First-principles data

## Mo1 Nb2 S8 W1 (P3m1), point defect Ta(Nb) (site 1 of 2), doped with 25% tantalum
PBE+D3(BJ) results
unit-cell parameter a: 3.224 Å
c-axis lattice parameter: 23.95 Å
mean distance between the dopant and its 6 nearest neighbours: 2.451 Å
lattice volume change on a per-atom basis: 0.057 %

## (112̄0)-oriented Fe1 Se1 surface (P6₃/mmc), 7.4 Å thick film
PBEsol results
workfunction: 4.65 eV
expt.: Fe1 Se1 (P4/nmm): work function = 5.05 eV (on the (001) face, by laser photoemission, on a cleaved crystal)

## Nb1 S6 Se2 W3 (Pm)
r2SCAN+D3(BJ) results
average volume per atom: 19.2 Å³ per atom

## SeS2 (C2)
MACE-MPA-0+D3(BJ) (machine-learned potential) results
remark: doubtful: it relaxed to a cell whose proportions differ from the given one's by over 8%
ΔE_mix vs. P3121 Se and P3121 S: 33.88 meV/atom

## CuMnSb (I-4m2), Ge substituting for Sb, 1 in 8
PBEsol results
electronic DOS in a window of about ±0.4 eV centered on the Fermi energy: 0.384 states/eV per atom
highest spin moment of any atom: 3.809 μB

## Ta (Im-3m), (001) surface, 10.0 Å film
PBEsol results
electronic DOS in a window of about ±0.2 eV centered on the Fermi energy: 0.824 states/eV per atom

## (100)-oriented Bi1 O4 V1 surface (P4/nbm), 11.2 Å thick film
PBE results
conduction band minimum below the vacuum level: 5.50 eV

## (100)-oriented As3 K5 Sr2 surface (I4/mmm), 8.1 Å thick film
PBEsol results
workfunction: 2.47 eV

## SbFeSe3 (R3)
LDA results
calculated E_LUMO − E_HOMO: 0.122 eV

## (100)-oriented MnP-type PdSi surface, 11.1 Å thick film
PBEsol results
electronic DOS in a window of about ±0.2 eV centered on the Fermi energy: 0.365 states/eV per atom

## (010)-oriented ordered PtS₀.₅Se₁.₅ surface (Cm), 7.4 Å thick film
revPBE results
remark: doubtful: it includes the strain energy of another functional's geometry
γ_surf: 0.87 J/m²

## corundum-type In2O3 (R-3c), W substituting for In, 1 in 12
PBEsol results
calculated widest band gap in the vicinity of the Fermi level: 0.760 eV
calculated E_LUMO − E_HOMO: 0.000 eV
expt.: undoped In2O3 (corundum type, R-3c): band gap = 3.0 eV (approximate)

## PdNiSi4 (R-3m)
MACE-MPA-0 (machine-learned potential) results
remark: doubtful: it relaxed to a cell whose proportions differ from the given one's by over 8%
average volume per atom: 14.9 Å³ per atom

## Ga1 Pd2 (Pnma)
PET-OMat-S (machine-learned potential) results
average volume per atom: 15.0 Å³ per atom
expt.: volume = 14.54 Å³/atom (diffraction)

## Cu1 O1 (P4₂/mmc), point defect N(O), substituted fraction x = 1/16
PBEsol results
unit-cell parameter a: 2.895 Å
c-axis lattice parameter: 5.093 Å
mean distance between the dopant and its 4 nearest neighbours: 1.889 Å
lattice volume change on a per-atom basis: -0.361 %

## Cr1 S3 Si1, two-dimensional structure
HSE06 results
remark: not the ground state
ionization potential: 6.73 eV

## moncheite (PtTe₂), (101̄0) surface plane, 14.0 Å thick film
WC results
remark: doubtful: it includes the strain energy of another functional's geometry
γ_surf: 0.72 J/m²

## Al2 Ga1 In1 S1 Se5 (Pm)
HSE06 results
calculated band gap: 1.69 eV

## Al1 Co1 (P6₃/mmc), point defect In(Al), doped with 25% indium
PBEsol results
electronic DOS in a window of about ±0.4 eV centered on the Fermi energy: 0.874 states/eV per atom
degree of spin polarisation around E_F: -34.58 %
net spin magnetisation per cell: 2.54 μB
highest spin moment of any atom: 0.736 μB

## ScInGaAlS6 (R3)
MACE-MPA-0 (machine-learned potential) results
G_H: 27.86 GPa
modulus of elasticity (Hill average): 75.26 GPa
elastic constant C11: 131.1 GPa
elastic constant C12: 72.12 GPa
elastic constant C13: 54.11 GPa
elastic constant C33: 134.0 GPa

## Ca2 O1 Pb1 Sr1 (P4/mmm)
PBEsol results
maximum phonon frequency at Γ (simulation cell): 309.5 1/cm

## Al6 Cu2 Pt1 (P3̄m1), point defect Si(Al) (next to 1 Cu and 3 Pt), doped with 4.17% silicon
PBE results
electronic DOS in a window of about ±0.4 eV centered on the Fermi energy: 0.303 states/eV per atom

## K1 Li1 Te1 (P4/nmm), point defect I(Te), -1% (001) epitaxial strain, dopant fraction 1/8
PBE results
unit-cell parameter a: 4.795 Å
c-axis lattice parameter: 8.193 Å
mean distance between the dopant and its 4 nearest neighbours: 3.032 Å
lattice volume change on a per-atom basis: 4.587 %

## rutile MoO2 (P42/mnm), (001) surface, 6.7 Å film
rVV10 results
workfunction: 4.33 eV
expt.: MoO2 (P21/c): work function = 5.9 eV (photoemission spectroscopy)

## WMoSTe3 (P3m1), Sb substituting for Te (site 1 of 3), 8.33% Sb
rev-vdW-DF2 results
unit-cell parameter a: 3.419 Å
c-axis lattice parameter: 13.70 Å
mean distance between the dopant and its 3 nearest neighbours: 2.777 Å
lattice volume change on a per-atom basis: -0.727 %

## (100)-oriented ordered Cs₀.₅Rb₀.₅O surface (Imm2), 10.5 Å thick film
PBE results
remark: doubtful: it includes the strain energy of another functional's geometry
γ_surf: 0.34 J/m²

## Au3 Be4 Cd1 (R3), point defect Zn(Be) (13-fold site), doped with 25% zinc
PBE+D3(BJ) results
electronic DOS in a window of about ±0.4 eV centered on the Fermi energy: 0.210 states/eV per atom

## hcp Ru (P63/mmc), (0001) surface, 4.3 Å film
PBEsol+SOC results
electronic DOS in a window of about ±0.2 eV centered on the Fermi energy: 1.387 states/eV per atom

## Ta2WMoS8 (Pmm2), neutral Ta vacancy (site 2 of 2), 24-atom cell, from the pure elements
LDA results
remark: doubtful: it includes the strain energy of another functional's geometry
ΔE_f: 6.85 eV

## As2 Li2 Mg3 S1 (P4/mmm), neutral point defect V(As), simulation box of 32 atoms
RPBE results
electronic DOS in a window of about ±0.4 eV centered on the Fermi energy: 0.158 states/eV per atom

## VWMoSi6 (Fmm2)
r2SCAN+SOC results
calculated band gap: 0.00 eV

## MgAgAs-type LuNiSb, point defect Co(Ni), substituted fraction x = 1/8
mBJ results
calculated widest band gap in the vicinity of the Fermi level: 0.216 eV
calculated E_LUMO − E_HOMO: 0.000 eV